Computed values

According to hybrid DFT (HSE06), Pt_{Ag} in Ag4Au4Pd in #139 (substituted fraction x = 1/12) has a substitution energy E_sub of 0.17 eV.

At the DFT-PBEsol level, the InLaOSe2(110) surface in #39 (10.6-Å-thick slab) shows a calculated direct band gap of 1.374 eV.

According to DFT (LDA), the (110) surface of MoPt in Pmma (5.8 Å film) has a near-Fermi-level density of states (DOS, window half-width ≈ 0.2 eV) of 1.269 states/eV per atom.

At the DFT (r2SCAN) level, CdPb2Se3 in #71 shows a cell volume per atom of 27.3 Å^3/atom.

At the MACE-MPA-0 (machine-learned potential) level, TeO2 in #46 shows a cell volume per atom of 17.7 Å^3/atom. Experiment gives TeO2 (P41212) a volume of 14.70 Å³/atom (diffraction).

At the DFT (r2SCAN) level, V_{H}[0] (11-fold site) in Ac2SH4 in #166 (49-atom supercell) shows a net magnetic moment of the simulation cell (spin only) of 1 Bohr magnetons and a largest atomic spin magnetic moment of 0.037 Bohr magnetons.

According to optB86b-vdW, the In2PAs(110) surface in #31 (8.2-Å-thick slab) has an IP of 4.99 eV.

According to DFT (r2SCAN), Cd_{Mg} (next to 4 Hf and 8 In) in In4HfMg3 in #12 (substituted fraction x = 1/12) has a substitution energy E_sub of 0.24 eV.

At the hybrid DFT (HSE06) level, IrNaRb2Br6 in #164 shows a calculated bandgap energy of 3.24 eV.

According to PET-MAD-S 1.6 (machine-learned potential), HfCu2Se3 in #11 has an elastic Debye temperature θD of 212.5 K.

According to r2SCAN-L, a (110) film of MgIrZn (about 9 Å thick) has a vacuum work function of 4.32 eV.

According to MACE-MPA-0 (machine-learned potential), Sn3Mo2Te10 in #12 (remark: doubtful: it relaxed to a cell whose proportions differ from the given one's by over 8%) has an E_f of -0.13 eV/atom.

At the TM level, V2Mo2S4TeSe3 in Pm shows a net magnetic moment μ of 0.14 μB per atom.

At the DFT (LDA) level, a (100)-cut slab of TlHgCl (film thickness ~9 Å, plane indexed on the ordered lattice, F replacing the outermost Cl atoms) shows an IP of 5.08 eV.

According to PET-MAD-S 1.6 (machine-learned potential), the Pd2ScY(110) surface in #123 (4.7-Å-thick slab) has a specific surface energy of 1.08 J m-2.

At the PET-OMat-S (machine-learned potential) level, Ni7PtSi4 in I-42m shows a bulk modulus K of 166 GPa.

According to DFT-PBEsol, Cu7Ni2 in #162 has a frequency of the lowest Γ-point optical mode (negative values denote imaginary frequencies) of 108.7 1/cm.

According to hybrid DFT (HSE06), the (100) surface of Ba6Mg2In in Fmmm (12.1 Å film) (remark: doubtful: it includes the strain energy of another functional's geometry) has a specific surface energy of 0.36 J m-2.

At the r2SCAN+rVV10 level, Hf2SnS5Se in Cm (remark: doubtful: it includes the strain energy of another functional's geometry) shows a mixing energy relative to Hf3S5Se and Sn3S5Se in the Cm structure of 21.05 meV per atom.

According to DFT (r2SCAN), AuTi2 in #139 has a near-Fermi-level density of states (DOS, window half-width ≈ 0.2 eV) of 0.428 states/eV per atom and a mean Fermi velocity ⟨vF⟩ of 4.258 10⁵ m/s.

According to DFT (r2SCAN), the PdCoZr4(101) surface in #124 (8.3-Å-thick slab) has a near-Fermi-level density of states (DOS, window half-width ≈ 0.2 eV) of 1.038 states/eV per atom.

At the BLYP level, the AlIn4N2As3(11-20) surface in #160 (5.9-Å-thick slab) shows an IP of 4.51 eV.

According to hybrid DFT (HSE06), the Al4GaN5(100) surface in #82 (10.4-Å-thick slab) has an electron affinity (EA) of 4.61 eV.

According to HSEsol, the MnMgSi(100) surface in #129 (9.5-Å-thick slab) (remark: doubtful: it includes the strain energy of another functional's geometry) has a specific surface energy of 1.34 J m-2.